compound & space group & expt. & method & result \\
\hline
triclinic CoMoCl$_{5}$ & No. 2 & - & r2SCAN+rVV10 & formation energy from the elements -1.1 eV/atom \\
CuAl2PN4 & I-4 & - & r2SCANh & net spin moment 0.0 μB/atom \\
LiPuSb & P63/mmc & - & PBE & ρ 8.78 g/cc; signed distance to the hull of all other phases (positive above) -10 meV/atom; cohesive energy of the solid 3.21 eV/atom; Fermi-level density of states 1.11 per eV per atom \\
orthorhombic Eu$_{2}$SiO$_{4}$ & No. 63 & Eu2SiO4 (P21/c): ordered moment 6.45 μB (for Eu, saturation magnetization per Eu ion); Eu2SiO4 (orthorhombic, Pnma): saturation moment per atom 1.86 μB (single crystal, 0 K) & r2SCAN & max. atomic moment 6.76 μB; volume magnetization μ$_{0M}$ 1.57 T; absolute DOS spin polarization at E$_{F}$ 100 %; E(lowest non-FM order) − E(FM) 7 meV per magnetic atom \\
α-Pb$_{3}$V$_{2}$O$_{8}$ & - & Pb3V2O8 (P21/c): formation enthalpy -2374 kJ/mol (298 K) & r2SCAN & formation energy from the elements -2.1 eV/atom \\
tetragonal Ta$_{5}$Sb$_{4}$ & No. 87 & volume 20.62 Å³/atom (293 K, diffraction) & r2SCAN & volume 21 A^3/atom \\
wurtzite MnO & - & MnO (Fm-3m): band gap 3.6 eV & r2SCANh & computed band gap 1.6 eV \\
monoclinic CrVO$_{4}$ & No. 9 & - & r2SCAN & formation energy from the elements -2.5 eV/atom \\
orthorhombic WMoI$_{2}$Br$_{4}$ & No. 51 & - & r2SCAN+U & volume 36 A^3/atom \\
rhombohedral Ba$_{2}$Fe$_{5}$O$_{10}$ & No. 166 & - & r2SCAN & max. atomic moment 3.89 μB; volume magnetization μ$_{0M}$ 0.58 T; E(lowest non-FM order) − E(FM) -202 meV per magnetic atom \\
trigonal BaMg$_{2}$Sb$_{2}$ & No. 164 & - & diffusion Monte Carlo on cohesion (with LDA's fixed nodes, against r2SCAN) & cohesive energy correction ΔE$_{coh}$ from diffusion quantum Monte Carlo -0.10 eV/atom \\
Sr2HfO4 & Cmce & - & HSE06 & computed direct band gap 5.56 eV \\